DFT results

PBEsol run on iron gallium silicide (Fe₂GaSi) (P4/mmm, tetragonal) finished: magnetization M = 0.0 μ_B/atom
PET-OMAD-S+D3(BJ) (machine-learned potential) run on strontium dichloride (P3̄m1, trigonal) finished: cell volume per atom = 29 Å3/atom; vs experiment: SrCl2 (Fm-3m): volume = 28.30 Å³/atom (diffraction)
r²SCAN+D3(BJ) run on In2SeS (P-6m2), +2% biaxial strain in the (0001) plane finished: calculated minimum vertical band gap = 0.631 eV
HSE06 run on Mn₂CoPt₂Ni intermetallic (P4mm, tetragonal) (remark: not the ground state; doubtful: the cell isn't fully relaxed) finished: ΔH_f = -0.6 eV per atom
HSE06 run on VZnCd2Pb3 (C2/m), on the lattice of VZnCd2Ga3 finished: calculated band gap = 0.0 eV
r2SCAN run on indium aluminum antimonide (In₄AlSb₅) (Cm, monoclinic) finished: ΔH_f = -0.2 eV per atom
rev-vdW-DF2 run on titanium vanadium platinum telluride (TiVPtTe₆) (Cm, monoclinic) finished: density of electronic states g(E) within roughly 0.2 eV on either side of the Fermi level = 0.497 states/eV per atom, spin polarisation in the vicinity of the Fermi level = 23.52 %, highest spin magnetic moment among all atomic sites = 1.420 μ_B
PBEsol run on MnFe₈Ni₃ intermetallic (Pmmm, orthorhombic) finished: calculated band gap = 0.0 eV